{"formula": "Nb2WMoS8", "sg": "Cm", "xc": "PBE+D3(BJ)", "mean interlayer distance [Å]": 5.855}
{"formula": "ordered Ga₀.₂₅Al₀.₇₅P₀.₇₅As₀.₂₅", "sg": "R3m, No. 160", "case": "(112̄0) surface plane, 9.7 Å thin film", "xc": "PBEsol", "remark": "doubtful: it includes the strain energy of another functional's geometry", "E_surf [J m⁻²]": 0.91}
{"formula": "TaWS₃Te", "sg": "P3m1, No. 156", "xc": "PBE+D3(BJ)", "formation enthalpy [eV/atom]": -0.82}
{"formula": "ordered Mg₀.₈Zn₀.₂O", "sg": "C2/m, No. 12", "case": "(100) surface plane, 17.2 Å thin film", "xc": "PBE", "remark": "doubtful: it includes the strain energy of another functional's geometry", "E_surf [J m⁻²]": 2.98}
{"formula": "ordered Mg₀.₁₂₅Cd₀.₃₇₅Zn₀.₅Se", "sg": "P3m1, No. 156", "xc": "PET-MAD-S 1.6 (machine-learned potential)", "bulk modulus B_0 [GPa]": 53}
{"formula": "ZnSnO₃", "sg": "C2/m, No. 12", "case": "(001) surface plane, 5.9 Å thin film", "xc": "HSE06@PBE", "theoretical smallest direct gap [eV]": 3.660, "experiment": "bulk ZnSnO3 (R-3): band gap 3.7 eV (powder, optical absorption)"}
{"formula": "Fe", "sg": "I4/mmm", "xc": "PBE", "electronic DOS in a window of about ±0.4 eV centered on the Fermi energy [states/eV per atom]": 1.272, "maximum local spin moment [μB]": 1.586, "experiment": "Fe (γ (fcc)): ordered moment 0.7 μB (for Fe, precipitates in fcc copper, 1.5-4.6 K, neutron diffraction)"}
{"formula": "ordered Hg₀.₂Zn₀.₈Se₀.₈Te₀.₂", "sg": "Imm2, No. 44", "xc": "PBE", "lattice parameter a [Å]": 4.189, "length of lattice vector b [Å]": 4.189, "c-axis length [Å]": 29.74, "ρ [g/cm³]": 5.763, "average nearest-neighbor distance [Å]": 2.538, "shortest interatomic distance [Å]": 2.499}
{"formula": "NaO", "sg": "P6̄2m, No. 189", "case": "neutral Na vacancy (site 1 of 2), 36-atom supercell", "xc": "PBE", "avg. 1NN radial relaxation around the defect (+ outward, − inward) [Å]": 0.106, "largest displacement magnitude among host-lattice atoms [Å]": 0.182}
{"formula": "stishovite (SiO2)", "sg": "P42/mnm", "case": "(001) surface, 6.7 Å film", "xc": "PBEsol", "IP [eV]": 6.84, "experiment": "SiO2 (amorphous): ionisation energy 9.4 eV"}
{"formula": "Ti5CN4", "sg": "R-3m", "case": "neutral N vacancy (site 2 of 2), 40-atom cell, from the pure elements", "xc": "MACE-MPA-0 (machine-learned potential)", "energy of formation [eV]": 2.68}
{"formula": "rhombohedral Sb2Se3", "sg": "R-3m", "xc": "r²SCAN+D3(BJ)", "formation enthalpy [eV/atom]": -0.28, "experiment": "Sb2Se3 (orthorhombic, Pnma): formation enthalpy -127.6 kJ/mol (298 K)"}
{"formula": "CuScAsCl", "sg": "R3m, No. 160", "xc": "LDA", "electronic DOS in a window of about ±0.2 eV centered on the Fermi energy [states/eV per atom]": 0.870, "average Fermi velocity [10⁵ m/s]": 2.680, "maximum local spin moment [μB]": 0.000}
{"formula": "Ge₂Si₇C₃", "sg": "Cm, No. 8", "case": "As substitutional on Ge (4-fold site), 1 out of 6", "xc": "PBE", "energy of substitution [eV]": 0.04}
{"formula": "ordered Sn₀.₂₅Si₀.₇₅", "sg": "Fmm2, No. 42", "xc": "PET-OMAD-S (machine-learned potential)", "volume per atom [Å3/atom]": 24.5}
{"formula": "Pb₄SnS₃Te₂", "sg": "I4mm, No. 107", "case": "(010) surface plane, 6.2 Å thin film", "xc": "optB88-vdW", "EA [eV]": 3.27}
{"formula": "ordered W₀.₅Mo₀.₅SSe", "sg": "Pm, No. 6", "xc": "PET-OMAD-S+D3(BJ) (machine-learned potential)", "polycrystalline shear modulus in the Voigt-Reuss-Hill approximation [GPa]": 47.49, "Young's modulus (Voigt–Reuss–Hill average) [GPa]": 117.8, "VRH Poisson's ratio": 0.241}
{"formula": "CuGaGe₂O₆", "sg": "R3, No. 146", "case": "neutral Cu vacancy, 40-atom supercell", "xc": "r²SCAN", "electronic DOS in a window of about ±0.4 eV centered on the Fermi energy [states/eV per atom]": 0.173}
{"formula": "Ag2F", "sg": "P-3m1", "case": "(11-20) surface, 4.3 Å film", "xc": "LDA", "WF [eV]": 4.76}
{"formula": "ordered Si₀.₅Ge₂.₅N₄", "sg": "Cc, No. 9", "xc": "r²SCAN", "formation enthalpy [eV/atom]": -0.35}
{"formula": "AlB₂N₂P", "sg": "Imm2, No. 44", "xc": "PBEsol", "electronic DOS in a window of about ±0.2 eV centered on the Fermi energy [states/eV per atom]": 0.180}
{"formula": "RuPdSi₂", "sg": "P2₁, No. 4", "case": "(001) surface plane, 9.4 Å thin film", "xc": "HSE06", "WF [eV]": 4.98}
{"formula": "ordered ScTa₀.₅Nb₀.₅N₂", "sg": "P6̄m2, No. 187", "xc": "PET-OMat-S (machine-learned potential)", "volume per atom [Å3/atom]": 10.9}
{"formula": "rock-salt PbTe", "case": "(110) surface plane, 6.8 Å thin film", "xc": "PET-MAD-S 1.6 (machine-learned potential)", "E_surf [J m⁻²]": 0.52}
{"formula": "ZrC", "sg": "P6₃/mmc, No. 194", "xc": "PBE", "electronic DOS in a window of about ±0.4 eV centered on the Fermi energy [states/eV per atom]": 0.116}
{"formula": "In₅Al₂P₇", "sg": "R3m, No. 160", "case": "neutral O interstitial defect, pure-element reservoirs, 42-atom supercell", "xc": "SevenNet-l3i5 (machine-learned potential)", "energy of formation [eV]": -2.25}
{"formula": "ordered In₀.₂₅Ga₀.₇₅Sb", "sg": "P4̄3m, No. 215", "case": "Sn substitutional on Ga, 1 out of 12", "xc": "SCAN", "remark": "doubtful: it includes the strain energy of another functional's geometry", "energy of substitution [eV]": 0.82}
{"formula": "ordered In₀.₇₅Ga₀.₂₅N", "sg": "P3m1, No. 156", "xc": "HSE03", "theoretical maximum gap around the Fermi energy [eV]": 0.657, "theoretical HOMO-LUMO gap [eV]": 0.657}
{"formula": "HfZr₂N₃", "sg": "Pmmn, No. 59", "case": "(010) surface plane, 9.2 Å thin film", "xc": "r²SCAN", "WF [eV]": 1.98}
{"formula": "ordered Sn₀.₅Ge₀.₅SSe", "sg": "C2/m, No. 12", "case": "neutral Sn vacancy, pure-element reservoirs, 36-atom supercell", "xc": "r²SCAN+D3(BJ)", "remark": "doubtful: the cell, or its vacuum, may be too small for this result", "energy of formation [eV]": 3.78}
{"formula": "HfSnS₂Se₂", "sg": "Cm, No. 8", "xc": "PBEsol", "remark": "doubtful: it includes the strain energy of another functional's geometry", "formation enthalpy [eV/atom]": -0.87}
{"formula": "epsilon-Cu₃Sb", "case": "(100) surface plane, 4.3 Å thin film", "xc": "PW91", "theoretical electronic band gap [eV]": 0.00}